wurtzite AlSb [P63mc]
functional: revPBE
elastic modulus C33: 101.4 GPa
elastic modulus C44: 23.20 GPa
Hill-averaged Poisson ratio: 0.250
Vickers hardness predicted by an empirical model: 4.274 GPa
polycrystalline longitudinal sound velocity: 4.590 km/s
polycrystalline transverse sound velocity: 2.650 km/s
expt.: AlSb (F-43m): Poisson's ratio 0.26 (polycrystal, 298 K), Knoop hardness 4 GPa, longitudinal speed of sound 4.91 km/s, transverse speed of sound 2.84 km/s

iridium lead selenide Ir₃Pb₂Se₂ [R3̄m]
functional: r2SCAN
elastic modulus C33: 106.5 GPa
elastic modulus C44: 43.23 GPa
Hill-averaged Poisson ratio: 0.294
polycrystalline longitudinal sound velocity: 3.408 km/s
polycrystalline transverse sound velocity: 1.842 km/s
θ_D from the mean sound velocity: 223.1 K

Al₃AsSb₂ [P3m1]
functional: PBE
elastic modulus C33: 115.7 GPa
elastic modulus C44: 24.96 GPa
Hill-averaged Poisson ratio: 0.260
Vickers hardness predicted by an empirical model: 4.614 GPa
polycrystalline longitudinal sound velocity: 4.882 km/s
polycrystalline transverse sound velocity: 2.780 km/s

2H-NbS2 [P63/mmc]
functional: r2SCAN+D3(BJ)
elastic modulus C33: 52.00 GPa
elastic modulus C44: 6.89 GPa
Hill-averaged Poisson ratio: 0.298